{"compound": "LaMoO3", "space_group": "Pnma", "method": "r²SCAN+U", "r2SCAN+U BTE phonon MFP at 50% thermal conductivity accumulation at 300 K [nm]": 40.3, "four-phonon contribution to the total scattering rate of heat-carrying phonons at 300 K (BTE, r2SCAN+U) [%]": 8.0}
{"compound": "AgSbTe2", "space_group": "P4/mmm", "method": "r²SCAN+rVV10", "incompressibility [GPa]": 60, "measured": "AgSbTe2 (rocksalt (B1), disordered Ag/Sb, Fm-3m): bulk modulus = 45 GPa (powder, 300 K, high-pressure X-ray diffraction)"}
{"compound": "Ba3SrO4", "space_group": "Pm-3m", "method": "DFT-r2SCAN", "mean atomic volume [A^3/atom]": 20.4}
{"compound": "Rb2GeSe3(11-1) surface", "space_group": "C2/m", "method": "r²SCAN+rVV10", "ionization energy [eV]": 4.62}
{"compound": "LaPd8Cu4(001) surface", "space_group": "I4/mmm", "method": "DFT-r2SCAN", "γ_surf [J/m^2]": 1.60}
{"compound": "Ba3CrS5(10-10) surface", "space_group": "P63/mcm", "method": "DFT-r2SCAN", "γ_surf [J/m^2]": 0.46}
{"compound": "β-MoSi2", "space_group": "P6222", "method": "DFT-HSE06", "300 K lattice thermal conductivity (LTC) along a from the Peierls–Boltzmann equation using HSE06 [W/(m K)]": 16.30, "bb component of the lattice thermal conductivity tensor at 300 K (BTE with HSE06 force constants) [W/(m K)]": 16.30, "lattice thermal conductivity along the c axis at 300 K (BTE, HSE06) [W/(m K)]": 25.43, "phonon MFP at 50% of cumulative κL at 300 K from the HSE06 Boltzmann transport equation [nm]": 51.5, "average lattice thermal conductivity without isotope scattering at 300 K from the Boltzmann transport equation using HSE06 [W/(m K)]": 21.17, "relative weight of the four-phonon channel in the scattering of phonons that carry heat, from HSE06-based Boltzmann transport at 300 K [%]": 2.5, "measured": "MoSi2 (I4/mmm): thermal conductivity = 48.7 W/(m K) (293 K); MoSi2 (tetragonal, I4/mmm): thermal conductivity = 50 W/(m K)"}
{"compound": "beta-Ga2O3", "method": "DD-RSH-CAM with spin-orbit coupling", "calculated E_gap [eV]": 5.67, "measured": "band gap = 4.85 eV (300 K)"}
{"compound": "Ag2ZnGeTe4", "space_group": "I-4", "method": "r²SCAN+rVV10", "largest eigenvalue of κ_lat (r2SCAN, phonon BTE, T = 300 K) [W/(m K)]": 1.21}
{"compound": "LaHgAl", "space_group": "C2/m", "method": "the Boltzmann equation for a metal (on r²SCAN's electron-phonon coupling, with PBEsol's spin-orbit correction)", "electron mean free path λ at 300 K (r2SCAN, with any SOC correction) [nm]": 5.5, "phonon-limited electrical resistivity at 300 K (r2SCAN, including any spin-orbit correction) [μΩ-cm]": 63.42, "r2SCAN resistivity of a square wire of width 8 nm at 300 K, including any spin-orbit correction [μΩ-cm]": 84.4, "Drude relaxation time at 300 K [fs]": 11.2, "ratio of worst-direction to best-direction resistivity in r2SCAN, after any SOC correction": 1.99, "r2SCAN electron-phonon resistivity at 300 K in the lowest-resistivity direction, including any SOC correction [μΩ-cm]": 48.75}
{"compound": "Y3MgAl", "space_group": "P42nm", "method": "DFT-r2SCAN", "shear modulus [GPa]": 28, "Young's modulus [GPa]": 72}
{"compound": "CaGa4O7", "space_group": "C2/c", "method": "Boltzmann equation in r²SCAN", "coherence fraction κC/(κP + κC) at 300 K from r2SCAN BTE calculations [%]": 6.73, "max-to-min anisotropy ratio of the phonon thermal conductivity at 300 K from r²SCAN BTE calculations": 1.58, "300 K lattice thermal conductivity (LTC) in the lowest-κ direction from r2SCAN Boltzmann transport calculations [W/(m K)]": 6.06, "r2SCAN Boltzmann-equation mean phonon linewidth relative to frequency at 300 K [%]": 1.32, "average κL (r2SCAN, 300 K) [W/(m K)]": 7.23}
{"compound": "CaPb2RuO6", "space_group": "R-3", "method": "DFT-r2SCAN", "ΔEf [eV/atom]": -1.59}
{"compound": "OsSbTe", "space_group": "P21/c", "method": "DFT-r2SCAN", "ΔEf [eV/atom]": -0.13}
{"compound": "clinopyroxene CaMgSi2O6", "method": "time-dependent r²SCAN", "main peak position of the TDDFT energy-loss function [eV]": 23.6}
{"compound": "FeCo4Ni4", "space_group": "I4/mmm", "method": "r²SCAN, with independent particles", "imaginary refractive index k of the film at 193 nm": 1.60, "film n at 193 nm": 1.32, "thickness for OD 3 at 193 nm [nm]": 69}
{"compound": "CaSn5O11", "space_group": "Cmcm", "method": "DFT-r2SCAN", "incompressibility [GPa]": 157}
{"compound": "chalcopyrite ZnSiP2", "space_group": "I-42d", "method": "DFT-r2SCAN", "optical dielectric constant calculated with r2SCAN": 9.48, "measured": "electronic permittivity = 9.68 (along c, 300 K, infrared reflectivity)"}
{"compound": "monoclinic LaTaO4", "space_group": "P21/c", "method": "DFT-HSE06", "net magnetization [μB per atom]": 0.00}
{"compound": "ZnGa4As4S", "space_group": "R3m", "method": "DFT-r2SCAN", "ρ [g cm⁻³]": 5.05, "formation energy with respect to competing phases [meV atom⁻¹]": 23, "cohesive energy Ec [eV/atom]": 3.25}
{"compound": "CaTi2SnO6", "space_group": "Amm2", "method": "r²SCAN+rVV10", "incompressibility [GPa]": 100}
{"compound": "BaZnSbF", "space_group": "P4/nmm", "method": "DFT-r2SCAN", "r2SCAN electron-phonon coupling constant λ at a doping of 0.1 holes per atom": 0.77, "ω_log (r2SCAN, 0.1 holes/atom) [meV]": 6.2, "r2SCAN superconducting transition temperature from anisotropic theory with 0.1 holes per atom [K]": 3.4, "superconducting critical temperature Tc at a hole concentration of 0.1 per atom in r2SCAN [K]": 2.9}
{"compound": "TaNi2Rh", "space_group": "I4/mmm", "method": "r²SCAN, from the optical spectrum", "ωp,intra [eV]": 3.26}
{"compound": "Pb3TiO5", "space_group": "P21", "method": "DFT-HSE06", "ΔEf [eV/atom]": -1.77}